Formula, Space group, Case, Functional, Remark, Magnetic moment [μB per atom], experimental value
CrRh3, "Pm-3m, cubic", parallel spins, DFT-LDA, -, 0.26, -
RbCrSe2, "R-3m, rhombohedral", ↑↓↑↓ spin order, HSE, -, 0.00, -
SrMnIn3, "Pm-3m, cubic", -, DFT-LDA, -, 0.00, -
CdMnSi, P4/nmm, on the lattice of MgMnSi, PBEsol+SOC, -, 0.62, -
CuV2O6, "P-1, triclinic", -1.6% (001) biaxial strain, r²SCAN, -, 0.11, -
Mn2Fe3Sn3, "Pmmm, orthorhombic", in the unit cell of Mn2Fe3Ga3, r²SCAN, -, 1.54, -
Mo2Mn, "I4/mmm, tetragonal", in the unit cell of Nb2Mn, r2SCAN+SOC, -, 0.86, -
GdY3Ga4O12, "Pm, monoclinic", -, HSE, -, 0.35, -
VTiPtSe6, "P3m1, trigonal", in the unit cell of VSnPtSe6, r2SCAN+rVV10, -, 0.13, -
GdVO4, "I41/amd, tetragonal", +1.5% (100) biaxial strain, mTASK, -, 1.17, -
HfZrCo2Pt2Zn2, "P-4m2, tetragonal", -, HSE, -, 0.25, -
TaMnSe5, "P21/m, monoclinic", uniaxially strained by +0.75% along [010], rVV10, not the ground state, 0.52, -
CePtNi3Pd, "Imma, orthorhombic", -, GGA-PBEsol, -, 0.05, -
Co4NiCu, "P3m1, trigonal", -, SCAN, -, 1.29, -
Mn2NiO8, P-3, spins parallel, HSE, -, 0.18, -
Nb2MnRu3, "P4/mmm, tetragonal", -, mBEEF, not the ground state, 0.73, -
NpPt, Cmcm, +2% biaxial strain in the (001) plane, r²SCAN, -, 2.07, -
Gd4PdO7, C2/m, -, HSE, -, 2.33, -
UMn2Ge2, "I4/mmm, tetragonal", -, MS0, -, 1.22, "net moment = 1.2 μB/atom (roughly, at a low temperature, by pulsed-field magnetisation, on a single crystal)"
MoPt4Se10, "C2/m, monoclinic", -, rev-vdW-DF2, -, 0.08, -
Mn2CoAl3, P4/mmm, +1.5% biaxial strain in the (001) plane, rSCAN, -, 0.82, -
W2V2STe7, "P3m1, trigonal", "(0001) plane strained biaxially by +2%, remaining dimensions unchanged", HSE, -, 0.17, -
CsRbMgCrH6, "P3m1, trigonal", AFM stacking of FM (10-10) layers, TASK, -, 0.00, -
RuNi5, "Amm2, orthorhombic", +3.6% (010) biaxial strain, r²SCAN, -, 0.78, -
VSn3S4Te4, "P3m1, trigonal", -, HSE, -, 0.14, -
V2MoO6, P-31m, "+3.6% biaxial strain in the (0001) plane, other dimensions held", r²SCAN, -, 0.44, -
TaNi7, "Fm-3m, cubic", uniaxially strained by -1.5% along [110], r²SCAN, doubtful, 0.29, -
CaMgCo4, "F-43m, cubic", uniaxially strained by +0.75% along [001], N12, -, 0.84, -
Pt3Ir2Co5, P3m1, -, vdW-DF-cx, -, 0.89, -
Ce2O2S, "P-3m1, trigonal", -, optB86b-vdW+U, -, 0.40, -
Ba2MnO3, "P-3m1, trigonal", at 4 gigapascals, r²SCAN, -, 0.83, -
USiS, "P4/nmm, tetragonal", +1.6% (001) biaxial strain, PBEsol+SOC, -, 0.44, -